{"compound": "Cs₃NbAl₂B₃", "space_group": "P-62m, #189", "system": "fixed Cs₃NbAl₂C₃ cell", "method": "PBEsol", "average DOS within approximately ±0.2 eV of the Fermi level [states/eV per atom]": 0.929}
{"compound": "rhombohedral Sb", "space_group": "R-3m", "system": "-2.25% uniaxial strain along [1-100]", "method": "r2SCAN", "remark": "doubtful", "average DOS within approximately ±0.2 eV of the Fermi level [states/eV per atom]": 0.076}
{"compound": "TaNb₃Bi₄", "space_group": "Pmm2, #25", "method": "PBEsol", "average DOS within approximately ±0.2 eV of the Fermi level [states/eV per atom]": 0.307}
{"compound": "ZrTiSi₂", "space_group": "Pmmm, #47", "method": "r2SCAN+rVV10", "average DOS within approximately ±0.2 eV of the Fermi level [states/eV per atom]": 0.458, "average Fermi velocity [10⁵ m/s]": 4.955}
{"compound": "RuTi", "space_group": "Pm-3m, #221", "method": "PBEsol", "average DOS within approximately ±0.2 eV of the Fermi level [states/eV per atom]": 0.244, "average Fermi velocity [10⁵ m/s]": 7.504, "G_VRH [GPa]": 118.9, "Hill-averaged Young's modulus [GPa]": 305.7, "elastic stiffness coefficient c11 [GPa]": 457.4, "elastic stiffness coefficient c12 [GPa]": 127.7}
{"compound": "W₂Mo₅", "space_group": "C2/m, #12", "system": "-1.5% uniaxial strain parallel to [001]", "method": "PBEsol", "average DOS within approximately ±0.2 eV of the Fermi level [states/eV per atom]": 0.564, "strain energy Es [meV per atom]": 3.860, "uniaxial stress σ (positive in tension) [GPa]": -5.309}
{"compound": "CsCl-type CdLa", "space_group": "Pm-3m", "method": "WC", "average DOS within approximately ±0.2 eV of the Fermi level [states/eV per atom]": 1.380, "average Fermi velocity [10⁵ m/s]": 3.043}
{"compound": "CoNiCu2", "space_group": "P4mm", "method": "PBEsol", "average DOS within approximately ±0.2 eV of the Fermi level [states/eV per atom]": 0.711, "average Fermi velocity [10⁵ m/s]": 3.381, "electron spin polarization in an energy window around EF [%]": -53.59, "maximum local spin moment [μB]": 1.596, "direction-averaged Drude plasma frequency [eV]": 5.860, "bare in-plane plasma frequency ωp,ab [eV]": 5.982}
{"compound": "HfVNb2N4", "space_group": "P2/m", "system": "+0.8% biaxial strain in the (100) plane", "method": "PBE", "average DOS within approximately ±0.2 eV of the Fermi level [states/eV per atom]": 0.546, "strain energy Es [meV per atom]": 1.730, "avg. in-plane stress (+ = tension) [GPa]": 3.365}
{"compound": "MnAl (manganese aluminum)", "space_group": "Pm-3m, #221", "method": "LDA", "average DOS within approximately ±0.2 eV of the Fermi level [states/eV per atom]": 1.057, "average Fermi velocity [10⁵ m/s]": 2.773, "electron spin polarization in an energy window around EF [%]": -81.57, "maximum local spin moment [μB]": 1.676, "measured": "MnAl (τ, P4/mmm): ordered moment = 1.94 μB (for Mn)"}
{"compound": "InBN2", "space_group": "P-3m1", "method": "optB86b-vdW", "average DOS within approximately ±0.2 eV of the Fermi level [states/eV per atom]": 0.179}
{"compound": "Pb₂ZrTaO₆", "space_group": "P4/mmm, #123", "system": "under biaxial strain of -2.25% in the (001) plane", "method": "rSCAN", "average DOS within approximately ±0.2 eV of the Fermi level [states/eV per atom]": 0.429}
{"compound": "CrWN₂", "space_group": "Pmm2, #25", "system": "[010], [001] shear strain component = +4.5%", "method": "PBEsol", "remark": "doubtful", "average DOS within approximately ±0.2 eV of the Fermi level [states/eV per atom]": 0.615, "average Fermi velocity [10⁵ m/s]": 3.392, "strain energy Es [meV per atom]": 13.99, "shear component of the stress tensor [GPa]": 10.99}
{"compound": "LiLaRu2O6", "space_group": "Imm2", "method": "optB88-vdW", "average DOS within approximately ±0.2 eV of the Fermi level [states/eV per atom]": 0.757, "electron spin polarization in an energy window around EF [%]": -6.08, "maximum local spin moment [μB]": 0.770}
{"compound": "SnSi₇", "space_group": "P3m1, #156", "system": "under biaxial strain of +2% in the (0001) plane", "method": "LDA", "average DOS within approximately ±0.2 eV of the Fermi level [states/eV per atom]": 0.086}
{"compound": "W₂Ti₂Si₃Ge", "space_group": "Pmm2, #25", "method": "LDA", "average DOS within approximately ±0.2 eV of the Fermi level [states/eV per atom]": 0.416}
{"compound": "Ni3Pd", "space_group": "Pm-3m", "system": "on the lattice of PdPt3", "method": "WC", "average DOS within approximately ±0.2 eV of the Fermi level [states/eV per atom]": 2.151, "electron spin polarization in an energy window around EF [%]": -85.50, "maximum local spin moment [μB]": 0.804}
{"compound": "L10 NiFe", "space_group": "P4/mmm", "system": "+3% biaxial strain in the (100) plane", "method": "r2SCAN", "average DOS within approximately ±0.2 eV of the Fermi level [states/eV per atom]": 0.595, "average Fermi velocity [10⁵ m/s]": 5.221, "electron spin polarization in an energy window around EF [%]": -57.51, "maximum local spin moment [μB]": 2.915, "measured": "unstrained NiFe (alloy, Fm-3m): ordered moment = 2.6 μB (for Fe, neutron diffuse scattering)"}
{"compound": "NbSiC₂", "space_group": "P3m1, #156", "system": "+1.5% uniaxial strain parallel to [1-100]", "method": "PBEsol", "average DOS within approximately ±0.2 eV of the Fermi level [states/eV per atom]": 0.226, "strain energy Es [meV per atom]": 2.349, "uniaxial stress σ (positive in tension) [GPa]": 4.237}
{"compound": "PtAl2", "space_group": "P4/mmm", "method": "LDA", "average DOS within approximately ±0.2 eV of the Fermi level [states/eV per atom]": 0.417}
{"compound": "Ta₂Nb₃C₅", "space_group": "Immm, #71", "system": "-1.5% uniaxial strain parallel to [100]", "method": "r2SCAN", "average DOS within approximately ±0.2 eV of the Fermi level [states/eV per atom]": 0.318, "strain energy Es [meV per atom]": 4.331, "uniaxial stress σ (positive in tension) [GPa]": -8.140}
{"compound": "B2 indium bismuthide", "method": "LDA", "average DOS within approximately ±0.2 eV of the Fermi level [states/eV per atom]": 0.577, "average Fermi velocity [10⁵ m/s]": 11.13}
{"compound": "AlV₃O₆", "space_group": "R3, #146", "system": "+2.4% uniaxial strain parallel to [0001]", "method": "PBE", "average DOS within approximately ±0.2 eV of the Fermi level [states/eV per atom]": 0.661, "electron spin polarization in an energy window around EF [%]": 99.70, "maximum local spin moment [μB]": 1.866, "strain energy Es [meV per atom]": 3.917, "uniaxial stress σ (positive in tension) [GPa]": 5.576}
{"compound": "LaAuAl3", "space_group": "I4mm", "system": "at 1.5 GPa", "method": "PBEsol", "average DOS within approximately ±0.2 eV of the Fermi level [states/eV per atom]": 0.251}